Calculated properties

compound; space group; case; theory; remark; result; observed
GaTi3Zn2; P4/mmm, no. 123; -; HISS; -; "electronic DOS in a window of about ±0.2 eV centered on the Fermi energy 0.607 states/eV per atom; elastic constant C11 131.5 GPa; elastic constant C12 142.3 GPa; elastic constant C13 101.4 GPa; elastic constant C33 155.3 GPa; elastic constant C44 97.09 GPa"; -
AuBaTe3Y; P2_1/m, no. 11; same cell size and shape as BaScAuTe3; TASK; -; calculated VBM–CBM gap 0.8 eV; -
NiAs-type CuSn; -; -; r2SCAN+SOC; -; volume per atom 19 A^3/atom; volume 19.33 Å³/atom (diffraction)
WGe2; I4/mmm; -; HISS+SOC; -; electronic DOS in a window of about ±0.2 eV centered on the Fermi energy 0.091 states/eV per atom; -
Li2O; Fm-3m; -; GGA-PBEsol; -; compression modulus 83 GPa; bulk modulus 89 GPa (room temperature or extrapolated to static limit)
CaMg2Ni2; I4/mmm, no. 139; -; HSE06; -; formation energy per atom -0.1 eV/atom; -
PbSe3TeZn3; Pm, no. 6; -; MACE-MPA-0 (machine-learned potential); -; formation energy per atom -0.5 eV/atom; -
ordered Cs0.5Rb0.5K0.5Na0.5S; Pmm2, no. 25; -; LDA; -; volume per atom 30 A^3/atom; -
Fe3GaIn2Ir3Ti3; Imm2, no. 44; -; r²SCAN; -; mean interatomic distance between indium and its 8 nearest neighbouring atoms 2.675 Å; -
Pt2CuAl; I4/mmm; -; PET-OMAD-S (machine-learned potential); without LO-TO splitting; highest-frequency Γ mode without LO–TO splitting 286 cm⁻¹; -
Ba2F6Pb; Immm, no. 71; biaxially strained by -0.8% in the (010) plane; SevenNet-l3i5+D3(BJ) (machine-learned potential); without LO-TO splitting; highest-frequency Γ mode without LO–TO splitting 308 cm⁻¹; -
MoTa; Cmmm, no. 65; -; LDA; -; "electronic DOS in a window of about ±0.2 eV centered on the Fermi energy 0.646 states/eV per atom; mean Fermi speed 7.253 10⁵ m/s"; -
BeCdP4Sn2; I-4, no. 82; -; GGA-PBEsol; -; "harmonic average of the effective mass of holes over crystal directions 0.176 m_e; Voigt–Reuss–Hill shear modulus 38.65 GPa; VRH Young's modulus 98.23 GPa; elastic constant C11 104.4 GPa; elastic constant C12 53.95 GPa"; -
AgCuLa2Si2; P-6m2, no. 187; -; vdW-DF-cx; -; electronic DOS in a window of about ±0.2 eV centered on the Fermi energy 0.395 states/eV per atom; -
lithium hexafluoroniobate; Fm-3m, no. 225; -; SevenNet-l3i5+D3(BJ) (machine-learned potential); -; "Voigt–Reuss–Hill shear modulus 21.48 GPa; VRH Young's modulus 52.83 GPa; elastic constant C11 76.45 GPa; elastic constant C12 10.65 GPa; elastic constant C44 16.04 GPa; Poisson's ratio (Hill) 0.230"; -
AlC2Ti; P-6m2, no. 187; -; PET-OMat-S (machine-learned potential); without LO-TO splitting; highest-frequency Γ mode without LO–TO splitting 656 cm⁻¹; -